compound; symmetry; method; atomic volume [Å^3/atom]; experiment
ZrPt; #63; MS2; 18.8; ZrPt (Pm-3m): volume = 18.13 Å³/atom (diffraction)
CsGeI3; #160; revPBE+D3; 42.3; volume = 42.79 Å³/atom (293 K, diffraction)
zinc-blende HgSe; -; vdW-DF-cx; 29.3; volume = 28.07 Å³/atom (diffraction)
rock-salt PdH; -; optB86b-vdW; 8.7; volume = 8.12 Å³/atom (diffraction)